{"formula": "SmHO2", "sg": "P21/m", "xc": "TASK", "largest on-site spin moment [Bohr magnetons]": 4.902}
{"formula": "ilmenite-type magnesium metastannate", "xc": "r2SCAN meta-GGA", "incompressibility [GPa]": 162}
{"formula": "GeSn4S7Se3", "sg": "No. 156", "case": "same cell size and shape as ZrSn4S7Se3", "xc": "SOGGA", "calculated minimum direct band gap [eV]": 0.618}
{"formula": "Ni2CuSn", "sg": "No. 59", "xc": "HSE06 hybrid DFT", "calculated E_gap [eV]": 0.00}
{"formula": "B6PBi3Sb2", "sg": "No. 156", "xc": "DFT-LDA", "remark": "doubtful: so small a gap may close between the k-points", "calculated E_gap [eV]": 0.03}
{"formula": "TiTaCr2C4", "sg": "No. 166", "xc": "DFT (PBEsol)", "near-Fermi-level density of states (DOS, window half-width ≈ 0.2 eV) [states/eV per atom]": 0.695}
{"formula": "tetragonal bismuth oxide bromide", "sg": "No. 129", "xc": "vdW-DF2", "calculated E_gap [eV]": 2.08, "experimental value": "band gap = 2.83 eV (powder, diffuse reflectance)"}
{"formula": "Y4Ir3Au", "sg": "No. 123", "case": "1.5 GPa", "xc": "DFT (PBEsol)", "volume [A^3/atom]": 19.9}
{"formula": "Fe3Ir3Co8", "sg": "No. 65", "case": "uniaxial strain ε = +3% along [010]", "xc": "DFT (PBEsol)", "volume [A^3/atom]": 11.5}
{"formula": "RbPrS2", "sg": "No. 166", "case": "(0001) in-plane biaxial strain of +0.75%", "xc": "PET-OMat-S (machine-learned potential)", "E(ε) − E(0) [meV per atom]": 0.902, "average in-plane normal stress (+ tensile, − compressive) [GPa]": 0.632}
{"formula": "Ti4Ir2Si3Ge", "sg": "No. 8", "xc": "PET-OMat-S (machine-learned potential)", "E_form [eV per atom]": -0.84}
{"formula": "AgCuZnSnSe4", "sg": "No. 1", "xc": "r2SCAN meta-GGA", "E_form [eV per atom]": -0.45}
{"formula": "CO2", "sg": "R-3c", "xc": "r²SCAN+D3(BJ)", "remark": "doubtful", "volume [A^3/atom]": 13.9, "experimental value": "CO2 (Pa-3): volume = 14.82 Å³/atom (150 K, diffraction)"}
{"formula": "PbSi7C3Ge5", "sg": "R3m", "case": "at 8 GPa", "xc": "HSE12", "volume [A^3/atom]": 16.7}
{"formula": "PdCuSb4", "sg": "P4/mmm", "xc": "DFT (PBEsol)", "volume [A^3/atom]": 23.2}
{"formula": "IrPdSi2", "sg": "Pmc21", "xc": "MACE-MPA-0 (machine-learned potential)", "lowest Γ-point phonon frequency excluding acoustic modes (imaginary reported as negative) [cm-1]": 67.17}
{"formula": "Hf2ZrTiO8", "sg": "C2/m", "xc": "evGW0@r²SCAN", "calculated minimum direct band gap [eV]": 4.700}
{"formula": "SrNi2In2", "sg": "No. 12", "xc": "HSE06 hybrid DFT", "incompressibility [GPa]": 58}
{"formula": "Li2SiTeO6", "sg": "R3", "xc": "PET-OMat-S (machine-learned potential)", "incompressibility [GPa]": 86}
{"formula": "ScBiO4", "sg": "No. 65", "case": "(010) in-plane biaxial strain of +1%", "xc": "vdW-DF3-opt1", "E(ε) − E(0) [meV per atom]": 3.137, "average in-plane normal stress (+ tensile, − compressive) [GPa]": 4.010}
{"formula": "Nb5WC3N3", "sg": "P3m1", "case": "-2.25% biaxial strain in the (10-10) plane", "xc": "PET-OMAD-S (machine-learned potential)", "volume [A^3/atom]": 10.5}
{"formula": "C4H12Br6O4Ta2", "sg": "No. 2", "case": "1 GPa", "xc": "HSE06+D3(BJ)", "volume [A^3/atom]": 13.5, "experimental value": "C4H12Br6O4Ta2 (P-1) at ambient pressure: volume = 14.38 Å³/atom (100 K, diffraction)"}
{"formula": "CuInSnTeSe3", "sg": "No. 1", "case": "uniaxially strained by +2.4% along [010], zero transverse strain", "xc": "HSE06 hybrid DFT", "calculated minimum direct band gap [eV]": 1.258, "E(ε) − E(0) [meV per atom]": 1.949, "uniaxial stress σ (positive in tension) [GPa]": 0.941}
{"formula": "HfTiN2", "sg": "No. 59", "case": "same cell size and shape as HfZrN2", "xc": "MS2", "near-Fermi-level density of states (DOS, window half-width ≈ 0.2 eV) [states/eV per atom]": 0.394}
{"formula": "CsRb3P2F10", "sg": "No. 25", "xc": "DFT-LDA", "calculated minimum direct band gap [eV]": 4.504}
{"formula": "Hf4MgC2As", "sg": "No. 187", "case": "uniaxial strain ε = -0.8% along [0001]", "xc": "r2SCAN meta-GGA", "average Poisson strain [%]": 0.180}
{"formula": "NaBi2TaO6", "sg": "R3", "case": "R3 order with 50% unlike pairs", "xc": "MACE-MPA-0 (machine-learned potential)", "elastic stiffness c44 [GPa]": 31.14, "highest zone-center phonon frequency of the computed cell [cm-1]": 774.8, "total energy minus that of the R3 configuration in which 100% of pairs are unlike [meV per atom]": 31.85, "Poisson's ratio (Hill)": 0.314, "polycrystalline P-wave velocity [km/s]": 3.956, "speed of sound (shear waves, polycrystal) [km/s]": 2.059}
{"formula": "In2CO", "sg": "No. 166", "xc": "DFT (PBEsol)", "E_form [eV per atom]": -0.06}
{"formula": "Mg5MnS6", "sg": "No. 12", "xc": "HSE06 hybrid DFT", "calculated E_gap [eV]": 3.02}
{"formula": "dicobalt silicide", "sg": "No. 194", "xc": "r2SCAN meta-GGA", "volume [A^3/atom]": 10.3, "experimental value": "Co2Si (Pnma): volume = 10.89 Å³/atom (diffraction)"}
{"formula": "Hf4PbSe8Te2", "sg": "P3m1", "xc": "rev-vdW-DF2", "E_form [eV per atom]": -0.96}
{"formula": "Ba3FeSn2O9", "sg": "P-3m1", "case": "at 2.5 GPa", "xc": "sX-LDA", "calculated E_gap [eV]": 0.00}